In experiments on AlSb (F-43m), the volume is 28.86 Å³/atom (diffraction). Within PET-MAD-S 1.6 (machine-learned potential), AlSb is found to have a volume per atom of 29.6 A^3/atom.
Within rigid-ion Morse (force field), GeSnO4 (space group P21/m) (remark: doubtful) is found to have a volume per atom of 11.7 A^3/atom.
Ga2Al2As3Sb (space group C2) was studied in DFT-PBEsol, where its volume per atom equals 24.2 A^3/atom.
Mo₂VTaTi₂ (space group Pmma) (m/n superlattice, m = 2, n = 2) was studied in DFT-PBE, where its volume per atom equals 16.6 A^3/atom.
Within PBE+D3, InKOSe (space group Pmm2) is found to have a volume per atom of 26.2 A^3/atom.
Within r2SCAN+rVV10, Mo2S2TeSe (space group R3m) (1 + 1 superlattice) is found to have a volume per atom of 20.3 A^3/atom.
As measured, SiO2 (Fd-3m) has a volume of 15.04 Å³/atom (diffraction). Within DFT-PBEsol, β-cristobalite SiO₂ (space group Fd3̄m) is found to have a volume per atom of 17.1 A^3/atom.
NiPdCoFe (space group R3m) was studied in PET-OMat-S (machine-learned potential), where its volume per atom equals 12.4 A^3/atom.